Formula & Symmetry & Theory & Result & measured \\
\hline
Tl3AsSe3 & R3m & optB86b-vdW & a 9.938 Å; cell parameter along the c axis 7.112 Å & a = 9.87, c = 7.094 Å (single crystal, single-crystal X-ray diffraction) \\
karrooite (MgTi$_{2}$O$_{5}$) & Cmcm & r²SCAN & a 3.728 Å; b-axis lattice constant 9.724 Å; cell parameter along the c axis 10.015 Å & a = 3.745, b = 9.728, c = 9.99 Å (diffraction, on the paper's own axes) \\
Nb4AlC3 & P63/mmc & rVV10 & a 3.168 Å; cell parameter along the c axis 24.412 Å & a = 3.13, c = 24.12 Å \\
BN & F-43m & BLYP & a 3.647 Å & a = 3.615 Å (zinc blende, high-pressure form) \\
LiCaAlF$_{6}$ & P$\bar{3}$1c & LAK & a 4.984 Å; cell parameter along the c axis 9.641 Å & a = 5.008, c = 9.642 Å (diffraction) \\
L12 ScPt3 & Pm-3m & MS2 & a 3.951 Å & a = 3.958 Å (ordered Cu3Au type) \\
hcp Tb & - & r2SCAN+rVV10 & a 3.602 Å; cell parameter along the c axis 5.742 Å & a = 3.6, c = 5.69 Å (hexagonal) \\
Tl$_{4}$CdI$_{6}$ & P4/mnc & GGA-PBE & a 9.484 Å; cell parameter along the c axis 9.931 Å & a = 9.229, c = 9.605 Å (293 K, diffraction) \\